DFT results

formula & space group & functional & result & measured \\
\hline
ZnTe & F-43m & B3LYP & elastic constant C33 62.6 GPa; elastic constant C44 30.7 GPa; elastic constant C66 30.7 GPa & C44 31.2 GPa (cubic) \\
F$_{4}$LiY & I4$_{1}$/a & vdW-DF-cx & elastic constant C33 160 GPa; elastic constant C44 34.5 GPa; elastic constant C66 18.6 GPa & C33 156 GPa (single crystal), C44 40.6 GPa (ultrasonic), C66 17.7 GPa (ultrasonic) \\
smithsonite (CO$_{3}$Zn) & - & vdW-DF-cx & elastic constant C33 155 GPa; elastic constant C44 43.7 GPa; elastic constant C66 71.4 GPa & - \\
half-Heusler ZrNiSn & F-43m & DFT-LDA & elastic constant C33 276 GPa; elastic constant C44 75.4 GPa; elastic constant C66 75.4 GPa & - \\
trippkeite (As$_{2}$CuO$_{4}$) & - & DFT (r2SCAN) & elastic constant C33 162 GPa; elastic constant C66 24.4 GPa & - \\
AlB2-type VB2 & P6/mmm & SCAN & elastic constant C33 519 GPa; elastic constant C44 231 GPa; elastic constant C66 304 GPa & - \\
corundum (Al$_{2}$O$_{3}$) & - & AM05 & elastic constant C33 466 GPa; elastic constant C44 142 GPa; elastic constant C66 157 GPa & C33 497 GPa (sapphire, 293 K), C44 146 GPa (α (sapphire), single crystal), C66 170.5 GPa (corundum, single crystal) \\
B$_{12}$Zr & Fm$\bar{3}$m & RPBE & elastic constant C33 421 GPa; elastic constant C44 247 GPa; elastic constant C66 247 GPa & C44 265 GPa (low-temperature measurement) \\
tetragonal InSe$_{2}$Tl & I4/mcm & DFT (r2SCAN) & elastic constant C33 80.3 GPa; elastic constant C44 11.7 GPa; elastic constant C66 11.1 GPa & C33 83.54 GPa (single crystal, ultrasonic pulse-echo overlap), C44 11.88 GPa (single crystal, ultrasonic pulse-echo overlap), C66 11.24 GPa (single crystal, ultrasonic pulse-echo overlap) \\
dimorphite (As$_{4}$S$_{3}$) & - & OFR2 & elastic constant C33 22.2 GPa; elastic constant C44 7.6 GPa; elastic constant C66 7.1 GPa & - \\
rock-salt BrRb & - & DFT (PBEsol) & elastic constant C33 33.4 GPa; elastic constant C44 4.0 GPa; elastic constant C66 4.0 GPa & C44 3.9 GPa (rock-salt, single crystal, 300 K) \\
chalcopyrite As$_{2}$GeZn & - & hybrid DFT (HSE06) & elastic constant C33 108 GPa; elastic constant C44 56.2 GPa; elastic constant C66 54.5 GPa & - \\
portlandite CaH$_{2}$O$_{2}$ & - & optB86b-vdW & elastic constant C33 48.2 GPa; elastic constant C44 13.4 GPa; elastic constant C66 36.6 GPa & C33 33.6 GPa (single crystal, Brillouin scattering), C44 11.4 GPa (single crystal, Brillouin scattering), C66 36.3 GPa (single crystal, Brillouin scattering) \\
Ti2SnC MAX phase & P63/mmc & BLYP & elastic constant C33 223 GPa; elastic constant C44 72.5 GPa; elastic constant C66 75.6 GPa & - \\
Bi$_{2}$Ge$_{3}$O$_{9}$ & P6$_{3}$/m & MS2 & elastic constant C33 73.2 GPa; elastic constant C44 27.5 GPa; elastic constant C66 44.3 GPa & - \\
Lu & P6$_{3}$/mmc & DFT-LDA & elastic constant C33 112 GPa; elastic constant C44 36.4 GPa; elastic constant C66 37.9 GPa & C33 80.9 GPa (single crystal), C44 26.79 GPa (hcp, single crystal, 300 K, adiabatic), C66 27.1 GPa (hcp, single crystal, 300.1 K) \\